First-principles data

DFT (r2SCAN) run on EuHF3 in P21/m finished: volume = 12 Å³ per atom
DFT (r2SCAN) run on NaBO2 in Pna21 finished: volume = 8 Å³ per atom [lab value: NaBO2 (R-3c): volume 11.08 Å³/atom (diffraction)]
DFT (r2SCAN) run on EuIF in P4/nmm finished: volume = 27 Å³ per atom
r²SCANh run on Ba2LaTaO6 in C2/m finished: volume = 16 Å³ per atom
DFT (r2SCAN) run on IrBS3 in R-3 finished: volume = 17 Å³ per atom
r²SCAN+rVV10 run on CsLuTe2 in I4/mcm finished: volume = 41 Å³ per atom
DFT (r2SCAN) run on Bi2SnO5 in C2/c finished: volume = 15 Å³ per atom
DFT (r2SCAN) run on Y2ScB4N in R-3m finished: volume = 12 Å³ per atom